Calculated properties

SnGe5Se2Te4 (Cm, No. 8) (uniaxial strain ε = -1% along [001]) was studied in HSE06@PBE (remark: doubtful: the step to a band edge, which was taken from another method's bands, may not hold here), where its calculated Eg equals 0.75 eV. Ni4Ti2V2Ge7 (I4/mmm) was studied in PBE, where its magnetic moment equals 0.09 Bohr magnetons per atom. Within PBEsol, sodium iron oxide (Na2FeO3) (Cmc21, No. 36) is found to have a cell length a of 10.22 Å, a lattice parameter b of 6.484 Å, a c-axis length of 5.061 Å, a ρ_calc of 2.966 g/cm^3, a mean nearest-neighbour (NN) spacing of 1.928 Å and a shortest Na–neighbor distance in the first coordination shell of 2.297 Å. Within PBEsol, niobium nitride (Fm-3m, No. 225) (using the HfN cell parameters) (remark: doubtful) is found to have a B0 of 220 GPa. Experiment gives unstrained NbN (Fm-3m) a bulk modulus of 348 GPa. aluminum gallium phosphide (Al2Ga3P5) (R3m, No. 160) was studied in PBEsol, where its electron band mass equals 0.36 mₑ. Within PBEsol, an ultrathin sheet of manganese iron bromide (MnFeBr4) is found to have a total DOS at the Fermi energy of 0.878 states/eV per atom, a DOS spin polarization near EF of -100 % and a largest local magnetic moment (spin contribution) of 4.342 μ_B. An ultrathin sheet of niobium rhenium sulfide (NbReS4) was studied in r²SCAN, where its hole effective mass (harmonic mean over directions) equals 2.530 mₑ. Li2MgZrO4 (I-4m2) (-0.8% uniaxial strain along [001]) was studied in PET-MAD-S 1.6 (machine-learned potential), where its V/N equals 9.9 Å3/atom. Within PBEsol, Ta2O5 (Cmmm) (+2.4% uniaxial strain along [010]) is found to have a d_max from O to its first coordination shell of 2.247 Å and a mean transverse strain ε_trans of -0.682 %. Within PBE+D3(BJ), CdCl2 (R-3m) is found to have a Hill shear modulus of 10.39 GPa, an aggregate Young's modulus Y (VRH) of 26.96 GPa, an elastic stiffness coefficient c11 of 55.28 GPa, an elastic stiffness coefficient c12 of 21.75 GPa and an elastic stiffness coefficient c13 of 11.40 GPa. Within r²SCAN, TaN (P-62m) (+1.5% biaxial strain in the (10-10) plane, other dimensions held) is found to have a mean nearest-neighbour (NN) spacing of 2.098 Å, a shortest Ta–neighbor distance in the first coordination shell of 2.049 Å and a d_max from Ta to its first coordination shell of 2.198 Å. Within PET-OMAD-S (machine-learned potential), HfMoCN (P3m1) is found to have an E_form of -0.85 eV/atom.